Q: What does r²SCAN give for selenium substituting for arsenic (Se_{As}) (site 2 of 3) in AlGa3As3Sb (No. 160) (site fraction 1/12)?
A: The unit-cell edge length a is 4.122 Å, the mean dopant–neighbour distance over the 4 closest atoms is 2.605 Å and the atomic volume change ΔΩ/Ω0 is 1.225 %.

Task: estimate the r²SCAN result for Ni2SrGe (No. 194).
Answer: unit-cell edge length a 4.099 Å and unit cell dimension c 10.46 Å

Q: What does r²SCAN give for Cu2Rh (No. 164)?
A: The unit-cell edge length a is 2.615 Å and the unit cell dimension c is 6.286 Å.

Q: What does r²SCAN give for germanium substituting for aluminum (Ge_{Al}) (13-fold site) in Al8CuRh2 (No. 12) (site fraction 1/24)?
A: The unit-cell edge length a is 6.933 Å, the lattice parameter b is 13.64 Å, the unit cell dimension c is 4.708 Å, the mean dopant–neighbour distance over the 13 closest atoms is 2.862 Å and the atomic volume change ΔΩ/Ω0 is 0.211 %.

Q: What does r²SCAN give for AlGaAg2O4 (No. 82)?
A: The unit-cell edge length a is 5.043 Å and the unit cell dimension c is 8.233 Å.

Q: What does r²SCAN give for Pb substituting for In in La6In2NF (Fm-3m) (1 in 8)?
A: The unit-cell edge length a is 10.26 Å, the mean dopant–neighbour distance over the 12 closest atoms is 3.633 Å and the atomic volume change ΔΩ/Ω0 is -0.098 %.

Task: estimate the r²SCAN+D3(BJ) result for indium substituting for hafnium (In_{Hf}) (next to 3 Se and 3 Te) in SnHf2Se4Te2 (No. 156) (site fraction 1/8).
Answer: unit-cell edge length a 3.856 Å, unit cell dimension c 19.45 Å, mean dopant–neighbour distance over the 6 closest atoms 2.850 Å and atomic volume change ΔΩ/Ω0 0.792 %

Task: estimate the r²SCAN result for germanium substituting for silicon (Ge_{Si}) (6-fold site) in Al2Fe3Si3 (No. 2) (site fraction 1/12).
Answer: unit-cell edge length a 4.575 Å, lattice parameter b 6.277 Å, unit cell dimension c 7.404 Å, mean dopant–neighbour distance over the 6 closest atoms 2.440 Å and atomic volume change ΔΩ/Ω0 0.675 %

Task: estimate the GGA-PBEsol result for Co2Y3 (No. 164).
Answer: unit-cell edge length a 4.578 Å, unit cell dimension c 5.791 Å, density 6.075 g/cc, average nearest-neighbor distance 2.803 Å and minimum nearest-neighbour distance 2.791 Å
In the lab, Co2Y3 (Pnnm) shows a density of 5.58 g/cm³ (single crystal, X-ray density, X-ray diffraction).

Task: estimate the r²SCAN result for SnCdCu2Se2Te2 (No. 42).
Answer: unit-cell edge length a 8.556 Å, lattice parameter b 8.588 Å and unit cell dimension c 11.90 Å

Q: What does r²SCAN give for Ru3Ta (No. 166)?
A: The unit-cell edge length a is 5.517 Å, the unit cell dimension c is 19.82 Å, the density is 13.85 g/cc, the average nearest-neighbor distance is 2.681 Å and the minimum nearest-neighbour distance is 2.673 Å.

Q: What does GGA-PBEsol give for niobium substituting for cobalt (Nb_{Co}) in CsCl-type CoSi (No. 221) (doped with 25% niobium)?
A: The unit-cell edge length a is 2.871 Å, the mean dopant–neighbour distance over the 8 closest atoms is 2.487 Å and the atomic volume change ΔΩ/Ω0 is 12.56 %.

Task: estimate the r²SCAN result for Bi substituting for Cd (site 2 of 2) in Cd2Zn3Se5 (R3m) (1 in 6).
Answer: unit-cell edge length a 4.109 Å, unit cell dimension c 51.93 Å, mean dopant–neighbour distance over the 4 closest atoms 2.861 Å and atomic volume change ΔΩ/Ω0 1.250 %

Task: estimate the HSE result for SnTiBa2O6 (No. 123).
Answer: unit-cell edge length a 5.718 Å, unit cell dimension c 4.064 Å, density 6.714 g/cc, average nearest-neighbor distance 2.165 Å and mean Ba–neighbor distance (12 nearest neighbors) 2.864 Å

Q: What does r²SCAN give for Si substituting for Sn in YRh5SnP2 (P4/mmm) (1 in 4)?
A: The unit-cell edge length a is 3.995 Å, the unit cell dimension c is 8.563 Å, the mean dopant–neighbour distance over the 12 closest atoms is 2.766 Å and the atomic volume change ΔΩ/Ω0 is -1.347 %.

Task: estimate the GGA-PBEsol result for V substituting for Cu in CuCNS (P63mc) (1 in 8).
Answer: unit-cell edge length a 3.764 Å, unit cell dimension c 10.95 Å, mean separation between the doped site and its nearest neighbour (NN) 1.939 Å and atomic volume change ΔΩ/Ω0 0.963 %

Task: estimate the r²SCAN+D3(BJ) result for NbZrSe2Te2 (No. 12).
Answer: unit-cell edge length a 6.461 Å, lattice parameter b 3.731 Å, unit cell dimension c 12.98 Å, density 6.337 g/cc, average nearest-neighbor distance 2.742 Å and mean Nb–neighbor distance (6 nearest neighbors) 2.805 Å

Q: What does r²SCAN give for Pt5Ir4 (No. 139)?
A: The unit-cell edge length a is 8.286 Å, the unit cell dimension c is 3.889 Å, the density is 21.70 g/cc, the average nearest-neighbor distance is 2.688 Å and the minimum nearest-neighbour distance is 2.621 Å.

Q: What does HSE give for Sc4HfTiO10 (Cm)?
A: The unit-cell edge length a is 10.25 Å, the lattice parameter b is 3.892 Å and the unit cell dimension c is 10.34 Å.

Task: estimate the r²SCAN result for manganese substituting for copper (Mn_{Cu}) (site 1 of 2) in famatinite Cu3SbS4 (No. 121) (site fraction 1/12).
Answer: unit-cell edge length a 5.414 Å, unit cell dimension c 10.77 Å, mean dopant–neighbour distance over the 4 closest atoms 2.392 Å and atomic volume change ΔΩ/Ω0 1.850 %

Task: estimate the GGA-PBEsol result for Sb substituting for Ge (site 2 of 2) in SnGe3O8 (C2) (1 in 6).
Answer: unit-cell edge length a 7.220 Å, lattice parameter b 6.787 Å, unit cell dimension c 7.872 Å, mean dopant–neighbour distance over the 4 closest atoms 1.988 Å and atomic volume change ΔΩ/Ω0 4.528 %

Q: What does GGA-PBEsol give for AlPtU (No. 189)?
A: The unit-cell edge length a is 6.865 Å and the unit cell dimension c is 4.148 Å.
When AlPtU (P-62m) is measured, a = 7.012, c = 4.127 Å.

Q: What does HSE give for bismuth substituting for zinc (Bi_{Zn}) (site 2 of 3) in Mo2Zn3O9 (No. 11) (site fraction 1/6)?
A: The unit-cell edge length a is 8.110 Å, the lattice parameter b is 7.268 Å, the unit cell dimension c is 9.282 Å, the mean dopant–neighbour distance over the 5 closest atoms is 2.426 Å and the atomic volume change ΔΩ/Ω0 is 9.291 %.

Task: estimate the GGA-PBEsol result for a (100)-oriented film of TlHF2 (roughly 9 angstroms thick, using the ordered phase's crystallographic axes).
Answer: unit-cell edge length a 5.856 Å, lattice parameter b 7.066 Å and thickness t measured between outermost atomic centres 7.027 Å

Q: What does GGA-PBEsol give for Ga6NP2As3 (No. 5)?
A: The unit-cell edge length a is 5.403 Å, the lattice parameter b is 16.04 Å and the unit cell dimension c is 5.395 Å.

Q: What does r²SCAN give for Bi substituting for Te (next to 1 Cd and 3 Mg) in Mg3Cd3S4Te2 (P3m1) (1 in 8)?
A: The unit-cell edge length a is 4.234 Å, the unit cell dimension c is 21.11 Å, the mean dopant–neighbour distance over the 4 closest atoms is 2.799 Å and the atomic volume change ΔΩ/Ω0 is 0.192 %.

Q: What does GGA-PBEsol give for L10 NiFe (P4/mmm)?
A: The unit-cell edge length a is 2.471 Å and the unit cell dimension c is 3.527 Å.
Experiment gives it a = 2.533, c = 3.582 Å (diffraction).

Q: What does r²SCAN give for CuAl2-type NiTa2?
A: The unit-cell edge length a is 6.190 Å and the unit cell dimension c is 4.841 Å.
In experiments on NiTa2 (I4/mcm), a = 6.216, c = 4.872 Å (diffraction).

Task: estimate the GGA-PBEsol result for titanium substituting for iron (Ti_{Fe}) in awaruite (FeNi3) (doped with 11.1% titanium).
Answer: unit-cell edge length a 3.497 Å, mean dopant–neighbour distance over the 12 closest atoms 2.500 Å and atomic volume change ΔΩ/Ω0 0.821 %

Task: estimate the r²SCAN result for Sn3ZrS4Se4 (No. 8).
Answer: unit-cell edge length a 13.00 Å, lattice parameter b 7.589 Å and unit cell dimension c 7.564 Å

Q: What does r²SCAN give for silver substituting for palladium (Ag_{Pd}) in PdTi3 (No. 223) (site fraction 1/8)?
A: The unit-cell edge length a is 5.050 Å, the mean dopant–neighbour distance over the 12 closest atoms is 2.853 Å and the atomic volume change ΔΩ/Ω0 is 0.562 %.

Q: What does r²SCAN give for magnesium substituting for zinc (Mg_{Zn}) in tetragonal spinel V2ZnO4 (site fraction 1/4) (remark: not the ground state)?
A: The unit-cell edge length a is 5.929 Å, the unit cell dimension c is 8.378 Å, the mean dopant–neighbour distance over the 4 closest atoms is 1.954 Å and the atomic volume change ΔΩ/Ω0 is 0.243 %.